Calculated properties

r²SCAN gives a neutral potassium-site vacancy (VK) (next to 2 F and 4 H) in K<sub>4</sub>H<sub>3</sub>F in I4/mmm, tetragonal (periodic cell with 32 atoms) a largest atomic spin magnetic moment of 0.089 μ_B.
HISS gives the (110) surface of Cs2RuCl6 in Fm-3m (14.3 Å film) a largest atomic spin magnetic moment of 1.648 μ_B.
PBEsol+U gives LiLa<sub>2</sub>FeO<sub>6</sub> in R-3, rhombohedral (remark: not the ground state) a largest atomic spin magnetic moment of 2.844 μ_B.
GGA-PBEsol gives a (001)-oriented film of YAuSi (~12 Å thick, indexed on the ordered crystal's axes, outermost Y replaced by Nd) a largest atomic spin magnetic moment of 3.462 μ_B.
GGA-PBEsol gives EuGa<sub>4</sub> (1 0 0) in I4/mmm, tetragonal (6.5 Å thin film) a largest atomic spin magnetic moment of 6.841 μ_B.
r²SCAN gives the (100) surface of CrAsTe in Pca21 (12.6 Å film) a largest atomic spin magnetic moment of 3.207 μ_B.
HSE gives Cr substituting for Ta (site 1 of 2) in 6R-TaSe2 in R3m (1 in 8) a largest atomic spin magnetic moment of 3.045 μ_B.
HSEsol predicts that InCdTiCl<sub>6</sub> (11-20) in P312, trigonal (9.9 Å thin film) has a largest atomic spin magnetic moment of 0.867 μ_B.
r²SCAN gives substitutional ruthenium on the copper site (RuCu) in infinite-layer CaCuO<sub>2</sub> (substituted fraction x = 1/8) (remark: doubtful: differences from other cells or methods may come from unequal k-meshes, smearings or other settings) a largest atomic spin magnetic moment of 1.802 μ_B.
r²SCAN gives substitutional molybdenum on the silicon site (MoSi) in zinc orthosilicate-II (substituted fraction x = 1/6) (remark: doubtful: two programs disagree under PBEsol) a largest atomic spin magnetic moment of 1.123 μ_B.
HSE gives NaCoF<sub>3</sub> (1 1 0) in Cmcm, orthorhombic (11.4 Å thin film) a largest atomic spin magnetic moment of 2.730 μ_B.
r²SCAN predicts that Gd<sub>2</sub>BiO<sub>2</sub> (1 0 0) in I4/mmm, tetragonal (3.9 Å thin film) has a largest atomic spin magnetic moment of 6.891 μ_B.
HISS gives manganese(IV) oxide in Pnnm, orthorhombic a largest atomic spin magnetic moment of 2.693 μ_B. Measurements on MnO2 (P42/mnm) find an ordered moment of 2.34 μB (for Mn).
GGA-PBEsol predicts that Rb<sub>3</sub>CrO<sub>8</sub> in I-42m, tetragonal has a largest atomic spin magnetic moment of 0.985 μ_B.
HSE predicts that substitutional phosphorus on the oxygen site (PO) (site 2 of 4) in MgZrTa<sub>2</sub>O<sub>8</sub> in P2, monoclinic (substituted fraction x = 1/16) (remark: doubtful: differences from other cells or methods may come from unequal k-meshes, smearings or other settings) has a largest atomic spin magnetic moment of 0.424 μ_B.
HSE predicts that Na<sub>3</sub>CrO<sub>4</sub> (1 0 0) in I-42m, tetragonal (5.0 Å thin film) has a largest atomic spin magnetic moment of 0.833 μ_B.